First-principles data

crystal	space group	system	method	remark	result	experiment
B2S2O9	C2	-	r²SCAN+D3(BJ)	without LO-TO splitting	highest zone-center phonon 1451 cm-1	-
Pb₂HfNbO₆	R3m	-	SOGGA	-	formation energy -2.29 eV/atom	-
CaNiC	P4₂/mmc	-	r2SCAN	without LO-TO splitting	highest zone-center phonon 851 cm-1	-
Ti3Zn2Ga	P-3m1	-	r2SCAN	-	density of states within about 0.2 eV of the Fermi level 0.806 states/eV per atom; Drude plasma energy (mean over directions) 2.954 eV; Drude plasma energy (in the basal plane) 2.892 eV; Drude plasma energy (along c) 3.075 eV; resistivity times mean free path, ρλ (mean over directions) 15.17 10⁻¹⁶ Ω m²; resistivity times mean free path, ρλ (in the basal plane) 15.74 10⁻¹⁶ Ω m²	-
Pb₄SSe₂Te	Cmmm	-	mBJ	doubtful	electron effective mass 0.18 m_e	-
W2O2Cl5F	C2/m	-	MACE-MPA-0 (machine-learned potential)	doubtful: it includes the strain energy of another functional's geometry	energy of mixing from WOF3 and WOCl3 in the Cmcm structure -34.23 meV/atom	-
Y₄Au₃Li	P4/mmm	(001) biaxial strain, ε = -2.4%	r2SCAN	without LO-TO splitting	highest zone-center phonon 330 cm-1	-
Cu2SiS3	Imm2	-0.75% biaxial strain in the (010) plane	HSE06	-	calculated band gap 1.28 eV	unstrained Cu2SiS3 (phase not stated): band gap = 2.56 eV
La₂PbSnO₆	R3̄	-	PBEsol	without LO-TO splitting	highest zone-center phonon 589 cm-1	-
Mo₂N	P3̄1m	-	HSE06	-	lowest optical phonon at the zone centre (negative if imaginary) 140.6 cm⁻¹	-
MgScIrPt	F-43m	-	HSE12s	doubtful	density of states within about 0.2 eV of the Fermi level 0.239 states/eV per atom	-
ClF₅	Cmc2₁	-	r²SCAN+D3(BJ)	without LO-TO splitting	highest zone-center phonon 746 cm-1	-
chalcopyrite AgAlSe₂	-	at p = 1 GPa	r2SCAN	-	lowest optical phonon at the zone centre (negative if imaginary) 24.25 cm⁻¹; mean electronic relative permittivity 6.116; long-wavelength refractive index (mean over directions) 2.473	AgAlSe2 (chalcopyrite, I-42d) at ambient pressure: refractive index = 2.47
Ti₂Pd₂Zn₂InAl	P4̄m2	-	PBEsol	-	formation energy -0.45 eV/atom	-
HfNbC₂	R3̄m	(112̄0) biaxial strain, ε = +3%	LDA	-	mean Fermi velocity 6.144 10⁵ m/s; energy relative to the unstrained cell 39.39 meV/atom; mean in-plane stress, positive in tension 17.53 GPa	-
CuSc₃N₂S₂	P4̄m2	-	r2SCAN	-	density 3.585 g/cm³; mean distance to the nearest neighbour 2.196 Å; lattice constant a 3.901 Å; lattice constant c 8.845 Å; mean distance from the Sc site to its 4 nearest neighbours 2.234 Å	-
RbLiCdO2	P3m1	-	MS-PBEl	doubtful: the cell isn't fully relaxed	hole mass (harmonic mean over directions) 1.022 m_e	-
Mg₄Si₃GeN₈	P1	uniaxial strain ∥ [010]: +2.4%	r2SCAN	without LO-TO splitting	highest zone-center phonon 934 cm-1	-
CsBeAs	P63/mmc	-	PBEsol	-	hole mass (harmonic mean over directions) 0.328 m_e; shear modulus (Hill average) 29.34 GPa; Young's modulus (Hill average) 70.52 GPa; energy relative to the C2/m structure 98.42 meV/atom; Poisson's ratio (Hill average) 0.202	-
LiIrS₂	P6₃/mmc	-	HSE06	-	calculated smallest direct gap 2.013 eV	-
tetragonal SiS2	I-42d	-1.6% biaxial strain in the (001) plane	PBEsol	without LO-TO splitting	highest zone-center phonon 540 cm-1	unstrained SiS2 (bulk chain structure of edge-sharing tetrahedra, Ibam): highest zone-centre phonon = 630 cm⁻¹ (Raman)
Na₂RbPS₄	I4̄2m	-	PET-OMat-S (machine-learned potential)	-	formation energy -0.94 eV/atom	-
TaV2S6	R-3	-	rVV10+SOC	-	magnetic moment 0.25 μB/atom	-
orthorhombic SrCuO₂	-	(010) biaxial strain, ε = -3%	WC	-	volume 13.5 Å³/atom	-